Simulation summary

Formula, Symmetry, Case, experiment, Theory, Remark, Result
C2H6Zn, P21/c, -, "b = 7.497 Å (single crystal, 150 K, single-crystal X-ray diffraction, on the paper's own axes)", HSE06+D3, -, "unit cell dimension b 6.832 Å; ρ 1.767 g cm⁻³; mean nearest-neighbour (NN) spacing 1.187 Å; ∠(a, c) of the conventional cell 119.5 deg; shortest C–neighbor distance in the first coordination shell 1.093 Å; longest C–neighbour distance in the first coordination sphere 1.094 Å"
C20H28Br2O4, P2_1/c, -, -, rVV10, -, "unit cell dimension b 13.87 Å; c lattice constant 11.19 Å; ρ 1.611 g cm⁻³; mean nearest-neighbour (NN) spacing 1.203 Å; ∠(a, c) of the conventional cell 110.6 deg"
C14H16Cl2N2O6, P-1, -, "a = 4.966, b = 7.477, c = 11.845 Å (single crystal, 180 K, single-crystal X-ray diffraction, on the paper's own axes)", r2SCAN+D3(BJ), doubtful, unit cell dimension b 7.180 Å
PdPtBi2O8, P2/m, biaxially strained by -0.5% in the (100) plane, -, PBEsol, -, unit cell dimension b 6.636 Å; c lattice constant 4.819 Å
C4H10, P2_1/c, -, "a = 5.708, b = 5.174, c = 7.87 Å (65 K, neutron powder diffraction, on the paper's own axes)", HSE06+D3, doubtful: two programs disagree under rVV10, unit cell dimension b 5.115 Å; c lattice constant 7.786 Å
Zn2OCl2, Fddd, -, -, PBEsol, doubtful, unit cell dimension b 9.890 Å
C3H9Br2IS, C2/c, -, "a = 15.057, b = 9.757, c = 14.982 Å (single crystal, 293 K, single-crystal X-ray diffraction, on the paper's own axes)", HSE06, doubtful: two programs disagree under PBEsol, unit cell dimension b 10.12 Å
ScPtAuCu, Pmmm, biaxially strained by +0.75% in the (001) plane, -, r2SCAN, -, unit cell dimension b 3.979 Å; ρ 12.98 g cm⁻³; mean nearest-neighbour (NN) spacing 2.795 Å; shortest Cu–neighbor distance in the first coordination shell 2.795 Å; longest Cu–neighbour distance in the first coordination sphere 2.857 Å; lattice strain perpendicular to the (001) planes -1.163 %